First-principles data

Formula; Symmetry; System; Functional; Remark; Result; measured
SnSi2CGe2; Imm2; (010) surface, 3.9 Å film; DFT (PBE); -; calculated band gap 0.00 eV; -
NiFeSr2O6; P4/mmm; -; DFT (PBE); -; magnetic moment per atom 0.44 μ_B/atom; SrFe0.5Ni0.5O3 (alloy, Pm-3m): saturation moment per atom 0.36 μB (5 K, SQUID magnetometry)
TiZrSe2Te2; Pm; sheet, 3L; r2SCAN meta-GGA; doubtful; vacuum work function 5.13 eV; -
Pd (palladium); -; (001) face, 5.9 Å thin film; DFT (PBEsol); -; density of electronic states g(E) within roughly 0.2 eV on either side of the Fermi level 2.377 states/eV per atom; -
AgRhBaAs2(100) surface; I-4m2; 4.4 Å thin film; DFT (PBE); -; density of electronic states g(E) within roughly 0.2 eV on either side of the Fermi level 0.482 states/eV per atom; -
Ti2Hf(11-20) surface; P-6m2; 11.6 Å thin film; PW91; -; density of electronic states g(E) within roughly 0.2 eV on either side of the Fermi level 1.431 states/eV per atom; -
FePtNi; P3m1; under -1% of biaxial strain in the (0001) plane; DFT (PBEsol); -; "density of electronic states g(E) within roughly 0.4 eV on either side of the Fermi level 0.932 states/eV per atom; degree of spin polarisation around E_F -54.29 %; max. atomic spin moment m_s 2.839 μB"; -
Sc2LiNaF8; P2/m; -; DFT (PBE); -; "average distance from Na to its 8 nearest neighbors 2.454 angstrom; average distance from Li to its 8 nearest neighbors 2.378 angstrom"; -
L11 CuNi(10-10) surface; -; 5.0 Å thin film; AM05; doubtful: it includes the strain energy of another functional's geometry; surface energy σ 2.68 J/m^2; -
Ge5Si; P3m1; As substitutional on Si (site 2 of 2), substituted fraction x = 1/6; HSEsol; doubtful: the moment doesn't fit the electron count, so bands are partly filled on this k-mesh; "calculated widest gap in the density of states around E_F 0.204 eV; calculated HOMO-LUMO energy gap ΔE_HL 0.000 eV; net spin magnetisation per cell 0.502 μB; max. atomic spin moment m_s 0.033 μB"; -
GeSb2Te4 (GST124); R3m; neutral Ge-site vacancy, 28 atoms per supercell; rev-vdW-DF2; -; "average outward displacement of the defect's nearest neighbors -0.030 angstrom; maximum change in position of a host atom 0.203 angstrom"; -
olivine-type SnMg2S4; -; Au substitutional on Mg (site 1 of 2), substituted fraction x = 1/8; r2SCAN meta-GGA; -; "net spin magnetisation per cell 1 μB; max. atomic spin moment m_s 0.312 μB"; -